First-principles data

| Compound | Symmetry | System | Method | Remark | Result | experimental value |
|---|---|---|---|---|---|---|
| HgCd2Te3 | No. 9 | - | DFT-HSE06 | - | valence band complexity factor Nv*K* from HSE06 1.8; smallest eigenvalue of the HSE06 hole effective mass tensor 0.46 m_0; largest eigenvalue of the HSE06 hole effective mass tensor 0.48 m_0; smallest HSE06-calculated vertical energy distance from the hole band to the next band near the VB edge 0.00 eV; assured hole Fermi surface complexity factor (HSE06) 1.8; assured hole DOS mass mdh calculated with the HSE06 hybrid functional 0.70 m_0 | - |
| Y2ReC2 | Pnma | - | r2SCAN+rVV10 | - | mean atomic volume 16.5 Å³/atom | - |
| Dy3GaO6 | No. 36 | - | DFT-r2SCAN | - | mean atomic volume 13.2 Å³/atom | volume = 13.43 Å³/atom (diffraction) |
| LaAsTe | Pnma | - | DFT-r2SCAN | - | formation energy from the elements -1.51 eV per atom | - |
| Ca2LaTaO6 | No. 7 | - | DFT-HSE06 | - | calculated direct gap Eg^dir 5.92 eV; calculated E_gap with SO coupling 5.72 eV | - |
| BeSiAsP | No. 24 | - | r2SCAN+rVV10 | - | magnetic moment per atom 0.00 μB per atom | - |
| Ti2AsTe2 | No. 166 | - | DFT-PBEsol | - | crystallographic density Dx 6.45 g/cm^3; signed distance to the hull of all other phases (positive above) -9 meV/atom; DOS(EF) 0.48 per eV per atom | - |
| WSiO5 | No. 15 | - | DFT-HSE06 | - | calculated direct gap Eg^dir 3.86 eV | - |
| Cu2CdGeTe2S2 | Fmm2 | - | r2SCAN+rVV10 | - | mean atomic volume 23.6 Å³/atom | - |
| In3Te | No. 74 | - | RPBE | on (110) | electrochemical double layer capacitance per unit area at the RPBE level 14.6 μF/cm²; potential of zero charge (RPBE) -1.04 V | - |
| YScO3 | No. 62 | - | r2SCAN+rVV10 | - | mean atomic volume 12.2 Å³/atom | - |
| CaYScO4 | No. 62 | (001) facet | DFT-r2SCAN | - | ionization energy 5.93 eV | - |